LDA run on trigonal GaSc2N3 (space group P-3m1, #164) finished: bulk modulus = 229 GPa
PBE run on rhombohedral copper aluminium ditelluride (CuAlTe2) (space group R-3m, #166) finished: bulk modulus = 62 GPa
WC run on Pd (space group Fm-3m) finished: bulk modulus = 203 GPa; vs expt.: bulk modulus = 180.8 GPa (fcc)
PBE run on cubic cerium hexaboride (CeB6) (space group Pm-3m, #221) finished: bulk modulus = 171 GPa; vs expt.: bulk modulus = 167 GPa (simple cubic hexaboride, powder, 15 K, synchrotron x-ray diffraction)
MACE-MPA-0 (machine-learned potential) run on rhombohedral NbLuC2 (space group R-3m, #166) finished: bulk modulus = 220 GPa
PET-MAD-S 1.6 (machine-learned potential) run on orthorhombic NbTi2Hf3N6 (space group Amm2, #38) finished: bulk modulus = 232 GPa
r2SCAN run on tetragonal In2AsSb (space group P-4m2, #115), on the lattice of In2PSb finished: bulk modulus = 63 GPa
SevenNet-0 (machine-learned potential) run on cubic SnTi2SrO6 (space group Fm-3m, #225) finished: bulk modulus = 168 GPa
PBEsol run on cubic Hf4CN3 (space group Pm-3m, #221) finished: bulk modulus = 285 GPa
PET-OMat-S (machine-learned potential) run on monoclinic In5P2As3 (space group Cm, #8) finished: bulk modulus = 52 GPa
PET-OMAD-S (machine-learned potential) run on monoclinic Ti5ZrN6 (space group C2/m, #12) finished: bulk modulus = 249 GPa
Stillinger-Weber (force field) run on Cd6S5Te (space group P3m1) finished: bulk modulus = 59 GPa
PBEsol run on trigonal SnGe2Se3 (space group P3m1, #156) finished: bulk modulus = 50 GPa
r2SCAN run on SiGe (space group Imm2) finished: bulk modulus = 84 GPa
SevenNet-0 (machine-learned potential) run on monoclinic CuCo7Nb4 (space group P2/m, #10) finished: bulk modulus = 201 GPa
PET-OMat-S (machine-learned potential) run on hexagonal PdCo3 (space group P-6m2, #187) finished: bulk modulus = 179 GPa
PET-MAD-S 1.6 (machine-learned potential) run on WAl3N2 (space group Imm2) (remark: doubtful: it relaxed to a cell whose proportions differ from the given one's by over 8%) finished: bulk modulus = 191 GPa
PET-OMat-S+D3(BJ) (machine-learned potential) run on monoclinic Al8Se5S3 (space group Pm, #6) finished: bulk modulus = 30 GPa
PBEsol run on RbLiTa2O6 (space group Fm-3m), at 2.5 GPa finished: bulk modulus = 216 GPa
MACE-MPA-0 (machine-learned potential) run on Sr4Bi2O (space group I4/mmm) finished: bulk modulus = 40 GPa
MACE-MPA-0 (machine-learned potential) run on rock-salt MgS (space group Fm-3m) finished: bulk modulus = 75 GPa; vs expt.: bulk modulus = 78.9 GPa (powder, high-pressure equation of state)
PBEsol run on delafossite silver indium oxide finished: bulk modulus = 124 GPa
PET-OMat-S (machine-learned potential) run on tetragonal Nb3Mo3CN5 (space group P4mm, #99) finished: bulk modulus = 316 GPa
PET-MAD-S 1.6 (machine-learned potential) run on monoclinic V2Zr4HfN7 (space group Cm, #8) finished: bulk modulus = 224 GPa
PBEsol run on tetragonal InBP2 (space group P-4m2, #115) finished: bulk modulus = 101 GPa
PET-OMat-S (machine-learned potential) run on orthorhombic Ga2CuGd (space group Cmmm, #65) finished: bulk modulus = 77 GPa
PET-OMat-S (machine-learned potential) run on monoclinic AlGa5N6 (space group Cm, #8) finished: bulk modulus = 172 GPa
PBE run on fluorite-type cobalt disilicide (space group Fm-3m, #225) finished: bulk modulus = 179 GPa; vs expt.: CoSi2 (Fm-3m): bulk modulus = 158 GPa (298 K, 660 A film on Si(100), from fitted C11 and C12, Brillouin scattering)
SevenNet-0 (machine-learned potential) run on hexagonal Cu10GdSr (space group P6/mmm, #191) finished: bulk modulus = 96 GPa
PET-MAD-S 1.6+D3(BJ) (machine-learned potential) run on rhombohedral Al2GaSc2N5 (space group R-3m, #166) finished: bulk modulus = 239 GPa
PET-MAD-S 1.6+D3(BJ) (machine-learned potential) run on trigonal SiSSe (space group P3m1, #156) finished: bulk modulus = 49 GPa
PBEsol run on tetragonal SnSi3 (space group P-4m2, #115), on the lattice of GeSi3 finished: bulk modulus = 123 GPa